Task: estimate the SevenNet-l3i5 (machine-learned potential) result for rhombohedral Nb₃W₃PtAl [R3].
Answer: modulus of rigidity (Hill average) 67.36 GPa, Young's modulus E in the Hill approximation 181.9 GPa, single-crystal elastic constant C11 286.1 GPa, single-crystal elastic constant C12 150.2 GPa, single-crystal elastic constant C13 168.7 GPa and single-crystal elastic constant C33 274.1 GPa

Task: estimate the PET-MAD-S 1.6 (machine-learned potential) result for tetragonal CdHgSTe [P4/mmm].
Answer: modulus of rigidity (Hill average) 27.98 GPa, Young's modulus E in the Hill approximation 72.99 GPa, single-crystal elastic constant C11 106.8 GPa, single-crystal elastic constant C12 53.20 GPa, single-crystal elastic constant C13 42.54 GPa and single-crystal elastic constant C33 79.34 GPa

Task: estimate the SevenNet-l3i5 (machine-learned potential) result for tetragonal Cd₂TiSiO₆ [P4/mmm].
Answer: modulus of rigidity (Hill average) 81.63 GPa, Young's modulus E in the Hill approximation 216.5 GPa, single-crystal elastic constant C11 350.1 GPa, single-crystal elastic constant C12 147.8 GPa, single-crystal elastic constant C13 152.8 GPa and single-crystal elastic constant C33 275.0 GPa

Q: What does SevenNet-0 (machine-learned potential) give for orthorhombic Cd₂Hg₂SeTe₃ [Pmm2]?
A: The modulus of rigidity (Hill average) is 9.76 GPa and the Young's modulus E in the Hill approximation is 26.86 GPa.

Q: What does SevenNet-l3i5 (machine-learned potential) give for monoclinic ScInN₂ [C2/m]?
A: The modulus of rigidity (Hill average) is 87.51 GPa and the Young's modulus E in the Hill approximation is 225.7 GPa.

Q: What does PET-OMat-S (machine-learned potential) give for cubic ErReAg₄ [F4̄3m]?
A: The modulus of rigidity (Hill average) is 33.30 GPa, the Young's modulus E in the Hill approximation is 90.05 GPa, the single-crystal elastic constant C11 is 139.7 GPa, the single-crystal elastic constant C12 is 82.17 GPa and the single-crystal elastic constant C44 is 36.71 GPa.

Task: estimate the rev-vdW-DF2 result for BSb [P63/mmc] (at 3 GPa).
Answer: modulus of rigidity (Hill average) 37.88 GPa, Young's modulus E in the Hill approximation 96.06 GPa, single-crystal elastic constant C11 286.3 GPa, single-crystal elastic constant C12 103.9 GPa, single-crystal elastic constant C13 7.98 GPa and single-crystal elastic constant C33 49.74 GPa

Task: estimate the PET-OMAD-S (machine-learned potential) result for tetragonal CdMgSeTe [P4/mmm].
Answer: modulus of rigidity (Hill average) 28.96 GPa, Young's modulus E in the Hill approximation 74.92 GPa, single-crystal elastic constant C11 97.98 GPa, single-crystal elastic constant C12 54.12 GPa, single-crystal elastic constant C13 32.46 GPa and single-crystal elastic constant C33 111.2 GPa

Task: estimate the MACE-MPA-0 (machine-learned potential) result for monoclinic InScO₃ [C2/m].
Answer: modulus of rigidity (Hill average) 43.31 GPa and Young's modulus E in the Hill approximation 118.0 GPa

Q: What does PBEsol give for 3C-gallium(III) phosphide?
A: The modulus of rigidity (Hill average) is 53.08 GPa, the Young's modulus E in the Hill approximation is 131.8 GPa, the single-crystal elastic constant C11 is 134.5 GPa, the single-crystal elastic constant C12 is 60.09 GPa and the single-crystal elastic constant C44 is 67.34 GPa.
Experimentally, it has a shear modulus of 56.5 GPa, a Young's modulus of 142 GPa, a C11 of 140.5 GPa (cubic), a C12 of 62.03 GPa (zinc blende, 300 K) and a C44 of 70.47 GPa (single crystal, 300 K).

Task: estimate the PET-OMat-S (machine-learned potential) result for trigonal TaVC [P3m1].
Answer: modulus of rigidity (Hill average) 94.81 GPa, Young's modulus E in the Hill approximation 248.8 GPa, single-crystal elastic constant C11 402.4 GPa, single-crystal elastic constant C12 122.9 GPa, single-crystal elastic constant C13 134.9 GPa and single-crystal elastic constant C33 397.6 GPa

Q: What does PET-MAD-S 1.6 (machine-learned potential) give for rhombohedral K₄CdAs₂ [R3̄m]?
A: The modulus of rigidity (Hill average) is 6.67 GPa, the Young's modulus E in the Hill approximation is 17.63 GPa, the single-crystal elastic constant C11 is 29.36 GPa, the single-crystal elastic constant C12 is 10.54 GPa, the single-crystal elastic constant C13 is 7.29 GPa and the single-crystal elastic constant C33 is 39.91 GPa.

Q: What does MACE-MPA-0 (machine-learned potential) give for vacancy-ordered double perovskite Cs2SnBr6 [Fm-3m]?
A: The modulus of rigidity (Hill average) is 5.96 GPa, the Young's modulus E in the Hill approximation is 14.74 GPa, the single-crystal elastic constant C11 is 17.66 GPa, the single-crystal elastic constant C12 is 5.13 GPa, the single-crystal elastic constant C44 is 5.77 GPa and the ν_VRH is 0.236.

Task: estimate the SevenNet-0 (machine-learned potential) result for cubic dipalladium silicide [Fm3̄m].
Answer: modulus of rigidity (Hill average) 43.52 GPa, Young's modulus E in the Hill approximation 120.0 GPa, single-crystal elastic constant C11 225.5 GPa, single-crystal elastic constant C12 133.8 GPa, single-crystal elastic constant C44 42.03 GPa and ν_VRH 0.378

Q: What does SevenNet-l3i5 (machine-learned potential) give for monoclinic SnGeSi₂O₈ [Pm]?
A: The modulus of rigidity (Hill average) is 138.3 GPa, the Young's modulus E in the Hill approximation is 346.6 GPa, the ν_VRH is 0.253, the polycrystalline longitudinal sound velocity is 8.738 km s⁻¹, the polycrystalline transverse sound velocity is 5.024 km s⁻¹ and the Debye characteristic temperature from elastic data is 784.9 K.

Q: What does SevenNet-l3i5 (machine-learned potential) give for hexagonal MgCo₆Ga₆ [P6/mmm]?
A: The modulus of rigidity (Hill average) is 52.39 GPa, the Young's modulus E in the Hill approximation is 140.3 GPa, the single-crystal elastic constant C11 is 214.6 GPa, the single-crystal elastic constant C12 is 119.3 GPa, the single-crystal elastic constant C13 is 88.50 GPa and the single-crystal elastic constant C33 is 290.1 GPa.

Task: estimate the r2SCAN result for tetragonal CSi₃ [P4̄m2].
Answer: modulus of rigidity (Hill average) 94.63 GPa, Young's modulus E in the Hill approximation 229.3 GPa, single-crystal elastic constant C11 227.5 GPa, single-crystal elastic constant C12 74.83 GPa, single-crystal elastic constant C13 82.42 GPa and single-crystal elastic constant C33 260.9 GPa

Q: What does PET-MAD-S 1.6 (machine-learned potential) give for orthorhombic HfZrH₄ [Imma] (remark: doubtful: it relaxed to a cell whose proportions differ from the given one's by over 8%)?
A: The modulus of rigidity (Hill average) is 24.92 GPa, the Young's modulus E in the Hill approximation is 69.29 GPa, the maximum zone-centre phonon frequency ω_max of the modelled cell is 1318 cm-1, the configurational energy (R3̄m ordering taken as zero) is -0.436 meV per atom, the ν_VRH is 0.390 and the polycrystalline longitudinal sound velocity is 4.050 km s⁻¹.

Task: estimate the PET-OMat-S+D3(BJ) (machine-learned potential) result for Ga5Al3S8 [P3m1].
Answer: modulus of rigidity (Hill average) 21.97 GPa, Young's modulus E in the Hill approximation 54.62 GPa, single-crystal elastic constant C11 108.2 GPa, single-crystal elastic constant C12 31.82 GPa, single-crystal elastic constant C13 10.98 GPa and single-crystal elastic constant C33 39.90 GPa

Q: What does PBE give for trigonal elemental selenium [P3₁21] (remark: doubtful: it relaxed to a cell whose proportions differ from the given one's by over 8%)?
A: The modulus of rigidity (Hill average) is 6.53 GPa, the Young's modulus E in the Hill approximation is 15.97 GPa, the single-crystal elastic constant C11 is 7.77 GPa, the single-crystal elastic constant C12 is 2.54 GPa and the single-crystal elastic constant C13 is 9.47 GPa.
Measurements on it find a shear modulus of 6.46 GPa (gray), a Young's modulus of 24 GPa, a C11 of 18.7 GPa (hexagonal, single crystal, 300 K), a C12 of 6.6 GPa (single crystal) and a C13 of 26.2 GPa (hexagonal, single crystal, 300 K).

Q: What does PET-MAD-S 1.6 (machine-learned potential) give for trigonal Al₃PAsSb [P3m1]?
A: The modulus of rigidity (Hill average) is 35.95 GPa, the Young's modulus E in the Hill approximation is 90.90 GPa, the single-crystal elastic constant C11 is 114.3 GPa, the single-crystal elastic constant C12 is 39.74 GPa, the single-crystal elastic constant C13 is 33.92 GPa and the single-crystal elastic constant C33 is 135.1 GPa.

Q: What does rigid-ion Morse (force field) give for ZrSnO4 [Cmmm]?
A: The modulus of rigidity (Hill average) is 115.8 GPa and the Young's modulus E in the Hill approximation is 298.8 GPa.

Task: estimate the LDA result for zinc-blende cadmium(II) telluride.
Answer: modulus of rigidity (Hill average) 15.82 GPa, Young's modulus E in the Hill approximation 42.69 GPa, single-crystal elastic constant C11 59.78 GPa, single-crystal elastic constant C12 40.78 GPa and single-crystal elastic constant C44 22.27 GPa
Experiment gives it a shear modulus of 13.9 GPa (polycrystal), a Young's modulus of 35.9 GPa (ceramic, 298 K, hot pressed), a C11 of 53.8 GPa (zinc blende, 298 K), a C12 of 36.81 GPa (zincblende, 298 K) and a C44 of 19.94 GPa (zincblende, 298 K).

Q: What does GFN1-xTB (tight binding) give for diamond cubic Si [Fd-3m]?
A: The modulus of rigidity (Hill average) is 47.01 GPa, the Young's modulus E in the Hill approximation is 118.9 GPa, the single-crystal elastic constant C11 is 129.3 GPa, the single-crystal elastic constant C12 is 61.37 GPa, the single-crystal elastic constant C44 is 58.43 GPa and the ν_VRH is 0.264.
As measured, it has a shear modulus of 66.5 GPa, a Young's modulus of 165 GPa (single crystal, whisker), a C11 of 165.7 GPa (diamond cubic, single crystal, 300 K, picosecond acoustics phonon imaging), a C12 of 65 GPa (298 K), a C44 of 79.6 GPa (single crystal, 298 K, adiabatic) and a Poisson's ratio of 0.23 (substrate).